First-principles data

According to HSE06 hybrid DFT, Ag3GdTe3 [R-3] has a calculated least direct gap of 1.78 eV.
At the HSE06 hybrid DFT level, CdRbBr3 [Pnma] shows a calculated least direct gap of 4.20 eV.
According to HSE06 hybrid DFT, SnIn2Br6 [R3] has a calculated least direct gap of 3.22 eV.
At the HSE06 hybrid DFT level, HfMg6S8 [Fm-3m] shows a calculated least direct gap of 3.40 eV.
At the HSE06 hybrid DFT level, Cu3ZrSe3 [P-1] shows a calculated least direct gap of 0.80 eV and a calculated band gap with spin-orbit coupling of 0.69 eV.
According to HSE06 hybrid DFT, AlGa3N4 [Pm] has a calculated least direct gap of 3.72 eV and a calculated band gap with spin-orbit coupling of 3.72 eV. Experiment gives AlGa3N4 (alloy, P63mc) a band gap of 3.95 eV (film, 106 nm, 300 K, spectroscopic ellipsometry).
According to HSE06 hybrid DFT, ZrLu2O5 [P-1] has a calculated least direct gap of 5.17 eV and a calculated band gap with spin-orbit coupling of 5.10 eV.
At the r2SCAN meta-GGA level, MoCu2O5 [C2/m] shows a calculated least direct gap of 1.07 eV.
At the r2SCAN+U+rVV10 level, CuNa2F4 [P2_1/c] shows a calculated least direct gap of 3.06 eV.
At the HSE06 hybrid DFT level, Hf3CeO8 [P-1] shows a calculated least direct gap of 3.94 eV and a calculated band gap with spin-orbit coupling of 3.83 eV.
At the HSE06 hybrid DFT level, CdMg4Se5 [Cmc2_1] shows a calculated least direct gap of 3.15 eV.
According to HSE06 hybrid DFT, InKO2 [R-3m] has a calculated least direct gap of 3.95 eV.
At the HSE06 hybrid DFT level, GaZn3AgS5 [P1] shows a calculated least direct gap of 2.86 eV.
According to r2SCAN+U, orthorhombic CrHoO3 (remark: 4f levels left out) has a calculated least direct gap of 3.06 eV. In the lab, CrHoO3 (Pnma) shows a band gap of 3.26 eV (orthorhombic GdFeO3-type perovskite, powder, 300 K, UV-Vis-NIR absorption).
According to r2SCAN+U+rVV10, MgCu2O4 [I4_1/amd] has a calculated least direct gap of 1.23 eV.
At the HSE06 hybrid DFT level, Wadsley–Roth VNb9O25 shows a calculated least direct gap of 3.72 eV and a calculated band gap with spin-orbit coupling of 3.51 eV.